r2SCAN meta-GGA predicts that Pd₃Ni₃Ta₂ (space group P2₁/m) has a ρ of 12.98 g/cc, an energy relative to competing phases of 55 meV/atom, an energy of cohesion of 5.63 eV per atom and a DOS at the Fermi level of 0.34 per eV per atom. r2SCAN meta-GGA gives HfB₄O₈ (space group C2/c) a formation energy of -2.80 eV per atom. G0W0@r²SCAN (with r²SCAN's spin-orbit coupling added) gives Sn₂Cd₃TeI₄Br₄ (space group P3m1) a minimum vertical band gap from one-shot GW with spin-orbit coupling of 1.34 eV and a computed G0W0+SOC direct–fundamental gap difference of 0.34 eV. r²SCAN+rVV10 gives Ge₇Se₁₂Cl₄ (space group P-4) a shear elastic modulus of 10 GPa and a Young's modulus (Y) of 26 GPa. r²SCAN+rVV10 gives the (110) surface of Rb2MgO2 (space group Ibam) a surface energy per unit area of 0.50 J/m^2. r2SCAN meta-GGA predicts that GaAlP2 (space group I-42d) has a formation energy of -0.63 eV per atom. r²SCAN+rVV10 gives Al₂In₂PtPd₇ (space group Pm) a formation energy of -0.68 eV per atom. r2SCAN meta-GGA gives Nb₄Ca₃CsO₁₃ (space group Pmc2₁) a mean specific surface energy of the Wulff polyhedron of 0.55 J/m^2, a fraction of the Wulff shape covered by the predominant {hkl} family of 66 %, an ECS flatness of 3.62, an elongation of the crystal's equilibrium form of 1.01, an equilibrium morphology sphericity of 0.69 and an E_f of a 5 nm nanoparticle of -2.995 eV per atom. r²SCAN+rVV10 predicts that ZnIr₂KGe₂ (space group P4/nmm) has an average volume per atom of 22.0 Å^3/atom. r²SCAN+D4 predicts that MoTe₂ (space group R32) has an average volume per atom of 27.2 Å^3/atom. In the lab, MoTe2 (P63/mmc) shows a volume of 24.96 Å³/atom (diffraction). r²SCAN+rVV10 predicts that Ta₃RhBa₃RbCsO₁₃ (space group Cmcm) has a magnetic moment of 0.00 Bohr magnetons per atom. a fit to the RPA's screening (on r²SCAN's bands) predicts that Ag₁₅Li₃IBr₁₇ (space group P31m) has an inverse screening length μ of 1.21 Å⁻¹. r2SCAN meta-GGA gives Sc2TaNbSi4O16 (space group P-4m2) a shear elastic modulus of 114 GPa and a Young's modulus (Y) of 295 GPa. r2SCAN meta-GGA predicts that TaAsO4 (space group Cc) has a magnetic moment of 0.00 Bohr magnetons per atom. r2SCAN meta-GGA predicts that Tm₂V₆₁C₆₀H₃ (space group C2/m) has a ρ of 6.06 g/cc and a DOS at the Fermi level of 0.495 per eV per atom. r²SCAN+rVV10 gives Pa2GeSe (space group I41/amd) a computed band gap E_g of 0.00 eV. r²SCAN+U predicts that W₂Ag₂O₇ (space group Fd-3m) has an average volume per atom of 12.5 Å^3/atom. When W2Ag2O7 (P-1) is measured, the volume is 13.88 Å³/atom (diffraction). r²SCAN+U+rVV10 gives the (100) face of Ga₃CuO₅ (space group C2/m) a surface energy per unit area of 0.88 J/m^2. r²SCAN+rVV10 predicts that AlGaSe₃ (space group R3m) has an average volume per atom of 22.8 Å^3/atom. HSE06, as a correction to r²SCAN predicts that the (010) surface of Dy2MgGeO6 (space group P21/c) (against: GaAs) (remark: 4f levels left out) has an ionisation energy calculated with HSE06 of 7.79 eV and a depth of the HSE06 conduction band minimum below the vacuum level of 1.08 eV. G0W0@r²SCAN predicts that KGaTi2O6 (space group Cmcm) has a computed E_g^G₀W₀ of 5.51 eV. HSE06 hybrid DFT predicts that SnZrSr₂Si₂O₁₀ (space group P2₁/c) has a magnetic moment of 0.00 Bohr magnetons per atom. an optimally tuned hybrid (PBE-based) gives BiAg₂BrClF₃ (space group P-1) a tuned fraction of short-range exact exchange of 43.2 % and a ⟨r²⟩ − ⟨r⟩² of the Wannier function used for tuning of 1.83 Å². G0W0 with spin-orbit coupling predicts that ZnAl4As2Se4 (space group C222) has a computed band gap E_g of 3.04 eV.